compound & symmetry & system & theory & cell volume per atom [A^3/atom] & expt. \\
\hline
Cd$_3$Zn$_3$As$_4$ & #111 & - & GGA-PBE & 24 & - \\
indium & #229 & at 1 GPa & vdW-DF2 & 33 & In (I4/mmm) at ambient pressure: volume 26.02 Å³/atom (diffraction) \\
OICl & #148 & - & PET-MAD-S 1.6 (machine-learned potential) & 27 & - \\
Zr$_5$AgSb$_3$ & #193 & +0.8% [11$\bar{2}$0] uniaxial strain & GGA-PBE & 22 & - \\
dinickel germanide & #62 & -2.25% equibiaxial strain in (001) & GGA-PBE & 12 & - \\
InGa$_5$N$_6$ & #8 & -1% equibiaxial strain in (001) & GGA-PBEsol & 12 & - \\
scandium tantalate & #30 & +1.6% [001] uniaxial strain & r²SCAN & 12 & - \\
wurtzite beryllium selenide & - & +3% equibiaxial strain in (0001) & GGA-PBE & 18 & - \\